Computed values

r²SCAN+rVV10 predicts that Bi<sub>2</sub>MgI<sub>2</sub> (R-3m) has a volume of 37.1 Å³/atom.
In experiments on SrAgSb (P63/mmc), the volume is 27.93 Å³/atom (diffraction). r2SCAN predicts that SrAgSb (P6<sub>3</sub>/mmc) has a volume of 28.6 Å³/atom.
When MoO2Cl2·H2O (Pmn21) is measured, the volume is 15.51 Å³/atom (diffraction). r²SCAN+D4 predicts that MoO<sub>2</sub>Cl<sub>2</sub>·H<sub>2</sub>O (Pmn2<sub>1</sub>) has a volume of 15.2 Å³/atom.
Experimentally, MgRh2O4 (Fd-3m) has a volume of 11.08 Å³/atom (diffraction). r²SCAN+U+rVV10 predicts that spinel MgRh2O4 (Fd-3m) has a volume of 11.1 Å³/atom.
PBE predicts that CsFeSbI<sub>7</sub> (R3m) has a volume of 49.5 Å³/atom.
r2SCAN predicts that Nb<sub>3</sub>S<sub>7</sub> (P-3) has a volume of 22.0 Å³/atom.
r2SCAN gives Fe<sub>3</sub>Ni<sub>3</sub>Si<sub>2</sub> (R3m) a volume of 11.1 Å³/atom.
r2SCAN predicts that Li<sub>4</sub>GeO<sub>3</sub>(O<sub>2</sub>) (Pmn2<sub>1</sub>) has a volume of 8.4 Å³/atom.
r2SCAN gives Mg<sub>6</sub>Ni<sub>8</sub>Zn<sub>8</sub>Ge<sub>7</sub> (Fm-3m) a volume of 14.6 Å³/atom.
r2SCAN gives G-phase Zr<sub>6</sub>Ni<sub>16</sub>Ge<sub>7</sub> a volume of 13.3 Å³/atom.
r²SCAN+rVV10 predicts that ScSi<sub>2</sub>O<sub>5</sub>(OH) (P-1) has a volume of 11.6 Å³/atom.
r²SCAN+U gives BiMnO3 (R3) a volume of 12.4 Å³/atom.
Measurements on GdHg (Pm-3m) find a volume of 25.72 Å³/atom (diffraction). r2SCAN gives GdHg (Pm-3m) a volume of 26.0 Å³/atom.
r2SCAN predicts that Ti5As6 (P-31m) has a volume of 18.8 Å³/atom.
r2SCAN predicts that LuBi(BO3)2 (Pmn21) has a volume of 11.0 Å³/atom.
PBE gives HfTiCu (Cmcm) a volume of 17.1 Å³/atom.